First-principles data

DFT (PBEsol) gives nickel(II) chromite (NiCr<sub>2</sub>O<sub>4</sub>) (I4<sub>1</sub>/amd) (remark: doubtful: the cells may be in different spin or electronic states, so their differences needn't come from the stated change) a D(E) averaged from about 0.4 eV below to about 0.4 eV above E<sub>F</sub> of 0.509 states/eV per atom, a spin polarisation near the Fermi level of 96.87 % and a largest single-site spin moment (m<sub>max</sub>) of 2.369 μ_B. As measured, NiCr2O4 (Fddd) has an ordered moment of 1.83 μB (for Ni, 2 K, neutron powder diffraction). DFT (r2SCAN) gives neutral interstitial zinc (Zn<sub>i</sub>) in BaSrZn<sub>2</sub>SiSn (P3m1) (24-site supercell) a D(E) averaged from about 0.4 eV below to about 0.4 eV above E<sub>F</sub> of 0.304 states/eV per atom. HSEsol predicts that neutral palladium on the germanium site (Pd<sub>Ge</sub>) (next to 4 Pd and 5 Pt) in PdPt<sub>3</sub>Ge<sub>2</sub> (Pmc2<sub>1</sub>) (24-site supercell) has a D(E) averaged from about 0.4 eV below to about 0.4 eV above E<sub>F</sub> of 0.318 states/eV per atom. DFT (r2SCAN) gives MnPd10 (C2/m) a D(E) averaged from about 0.4 eV below to about 0.4 eV above E<sub>F</sub> of 1.096 states/eV per atom, a spin polarisation near the Fermi level of -22.69 % and a largest single-site spin moment (m<sub>max</sub>) of 4.262 μ_B. DFT (PBEsol) predicts that In substituting for Nb in NbS (P3m1) (1 in 18) has a D(E) averaged from about 0.4 eV below to about 0.4 eV above E<sub>F</sub> of 0.616 states/eV per atom. GAM predicts that a neutral Ta vacancy (next to 1 Nb and 7 W) in Ta3NbW8 (P3m1) (36-atom cell) has a D(E) averaged from about 0.4 eV below to about 0.4 eV above E<sub>F</sub> of 0.595 states/eV per atom. hybrid DFT (HSE06) gives a neutral silver vacancy (V<sub>Ag</sub>) (next to 8 Ag and 5 Cu) in Ag<sub>4</sub>Cu<sub>3</sub> (I4mm) (35-site supercell) a D(E) averaged from about 0.4 eV below to about 0.4 eV above E<sub>F</sub> of 0.233 states/eV per atom. DFT (r2SCAN) gives substitutional germanium (Ge<sub>Ag</sub>) in metallic silver (Ag) (substituted fraction x = 1/27) (remark: doubtful) a D(E) averaged from about 0.4 eV below to about 0.4 eV above E<sub>F</sub> of 0.263 states/eV per atom. optPBE-vdW predicts that Ti2NAs (P63/mmc) has a D(E) averaged from about 0.4 eV below to about 0.4 eV above E<sub>F</sub> of 0.395 states/eV per atom. DFT (PBEsol) predicts that a substitutional tantalum impurity at the hafnium site (Ta<sub>Hf</sub>) in HfMn<sub>4</sub>In (F-43m) (substituted fraction x = 1/4) has a D(E) averaged from about 0.4 eV below to about 0.4 eV above E<sub>F</sub> of 1.225 states/eV per atom, a spin polarisation near the Fermi level of 30.55 %, a net spin magnetisation per cell of 9.336 μ_B and a largest single-site spin moment (m<sub>max</sub>) of 0.682 μ_B. MS2 predicts that MnFeAu4Zn2 (P4/mmm) has a D(E) averaged from about 0.4 eV below to about 0.4 eV above E<sub>F</sub> of 0.427 states/eV per atom, a spin polarisation near the Fermi level of -33.87 % and a largest single-site spin moment (m<sub>max</sub>) of 3.859 μ_B. DFT (PBEsol) predicts that a substitutional palladium impurity at the platinum site (Pd<sub>Pt</sub>) (site 2 of 2) in Pt<sub>3</sub>Ni<sub>5</sub> (C2/m) (substituted fraction x = 1/9) has a D(E) averaged from about 0.4 eV below to about 0.4 eV above E<sub>F</sub> of 1.484 states/eV per atom, a spin polarisation near the Fermi level of -51.33 %, a net spin magnetisation per cell of 12.81 μ_B and a largest single-site spin moment (m<sub>max</sub>) of 0.785 μ_B. DFT (r2SCAN) gives a neutral germanium vacancy (V<sub>Ge</sub>) in YRu<sub>2</sub>GeP (I4mm) (25-site supercell) a D(E) averaged from about 0.4 eV below to about 0.4 eV above E<sub>F</sub> of 0.538 states/eV per atom. HSEsol gives Hf<sub>3</sub>Si<sub>2</sub> (P4/mbm) a D(E) averaged from about 0.4 eV below to about 0.4 eV above E<sub>F</sub> of 0.516 states/eV per atom. optB86b-vdW predicts that Co substituting for Ni (site 4 of 6) in Mn4FeNi15 (P4/mmm) (6.67% Co) has a D(E) averaged from about 0.4 eV below to about 0.4 eV above E<sub>F</sub> of 1.086 states/eV per atom, a spin polarisation near the Fermi level of 7.49 %, a net spin magnetisation per cell of 23.27 μ_B and a largest single-site spin moment (m<sub>max</sub>) of 3.127 μ_B. hybrid DFT (HSE06) gives a substitutional lutetium impurity at the yttrium site (Lu<sub>Y</sub>) in Y<sub>2</sub>CuO<sub>4</sub> (Cmce) (substituted fraction x = 1/8) a D(E) averaged from about 0.4 eV below to about 0.4 eV above E<sub>F</sub> of 0.107 states/eV per atom. DFT (PBEsol) gives hexagonal zirconium(II) oxide a D(E) averaged from about 0.4 eV below to about 0.4 eV above E<sub>F</sub> of 0.106 states/eV per atom. DFT (LDA) predicts that a substitutional cadmium impurity at the magnesium site (Cd<sub>Mg</sub>) (site 1 of 3) in Mg<sub>3</sub>Zr<sub>2</sub>Ga<sub>3</sub> (Pmmm) (substituted fraction x = 1/12) has a D(E) averaged from about 0.4 eV below to about 0.4 eV above E<sub>F</sub> of 0.352 states/eV per atom. DFT (PBEsol) gives a substitutional zinc impurity at the platinum site (Zn<sub>Pt</sub>) (site 1 of 5) in Pt<sub>7</sub>Ag<sub>5</sub> (Pmm2) (substituted fraction x = 1/21) a D(E) averaged from about 0.4 eV below to about 0.4 eV above E<sub>F</sub> of 0.685 states/eV per atom. WC predicts that a substitutional aluminum impurity at the platinum site (Al<sub>Pt</sub>) (site 2 of 2) in RhPt<sub>4</sub>Cu<sub>7</sub> (P-3m1) (25% Al doping) has a D(E) averaged from about 0.4 eV below to about 0.4 eV above E<sub>F</sub> of 0.578 states/eV per atom. DFT (r2SCAN) gives a substitutional magnesium impurity at the calcium site (Mg<sub>Ca</sub>) in CaZn (P6<sub>3</sub>/mmc) (25% Mg doping) a D(E) averaged from about 0.4 eV below to about 0.4 eV above E<sub>F</sub> of 0.580 states/eV per atom. OFR2 predicts that MgAu<sub>5</sub>Bi (P4/mmm) has a D(E) averaged from about 0.4 eV below to about 0.4 eV above E<sub>F</sub> of 0.359 states/eV per atom. DFT (r2SCAN) predicts that Co substituting for Cu in La3Cu4Al4 (I-42m) (1 in 12) has a D(E) averaged from about 0.4 eV below to about 0.4 eV above E<sub>F</sub> of 0.581 states/eV per atom. DFT (PBEsol) predicts that a neutral carbon vacancy (V<sub>C</sub>) (site 2 of 3) in Hf<sub>3</sub>Ta<sub>2</sub>C<sub>5</sub> (C2/m) (30-site supercell) has a D(E) averaged from about 0.4 eV below to about 0.4 eV above E<sub>F</sub> of 0.243 states/eV per atom. HSEsol predicts that Ru5NiAl6 (P4/mmm) has a D(E) averaged from about 0.4 eV below to about 0.4 eV above E<sub>F</sub> of 0.479 states/eV per atom. hybrid DFT (HSE06) gives Pd<sub>8</sub>GaTe<sub>2</sub> (P-1) a D(E) averaged from about 0.4 eV below to about 0.4 eV above E<sub>F</sub> of 0.298 states/eV per atom. hybrid DFT (HSE06) gives a substitutional silicon impurity at the aluminum site (Si<sub>Al</sub>) (site 8 of 15) in Co<sub>4</sub>Al<sub>13</sub> (Pnnm) (substituted fraction x = 1/78) a D(E) averaged from about 0.4 eV below to about 0.4 eV above E<sub>F</sub> of 0.233 states/eV per atom. DFT (LDA) predicts that a neutral cobalt vacancy (V<sub>Co</sub>) in TiCo<sub>4</sub>Pt (F-43m) (24-site supercell) has a D(E) averaged from about 0.4 eV below to about 0.4 eV above E<sub>F</sub> of 1.375 states/eV per atom, a spin polarisation near the Fermi level of -56.04 %, a net spin magnetisation per cell of 20.01 μ_B and a largest single-site spin moment (m<sub>max</sub>) of 1.412 μ_B. DFT (PBEsol) gives Fe3Si (Fm-3m) a D(E) averaged from about 0.4 eV below to about 0.4 eV above E<sub>F</sub> of 0.930 states/eV per atom, a spin polarisation near the Fermi level of 20.69 % and a largest single-site spin moment (m<sub>max</sub>) of 2.482 μ_B. In experiments on Fe3Si (Fm-3m), the ordered moment is 2.23 μB (DO3, for Fe, D site, 8 nearest Fe neighbours, neutron diffraction). hybrid DFT (HSE06) predicts that Hf substituting for Zr in Zr2WGe2 (P4/mbm) (1 in 12) has a D(E) averaged from about 0.4 eV below to about 0.4 eV above E<sub>F</sub> of 0.261 states/eV per atom. hybrid DFT (HSE06) gives a substitutional indium impurity at the silicon site (In<sub>Si</sub>) in Mo<sub>4</sub>C<sub>3</sub>Si (Pmm2) (substituted fraction x = 1/4) a D(E) averaged from about 0.4 eV below to about 0.4 eV above E<sub>F</sub> of 0.280 states/eV per atom. optB88-vdW gives Zr<sub>3</sub>Ta<sub>3</sub>Al<sub>2</sub>C<sub>4</sub> (P3m1) a D(E) averaged from about 0.4 eV below to about 0.4 eV above E<sub>F</sub> of 0.328 states/eV per atom.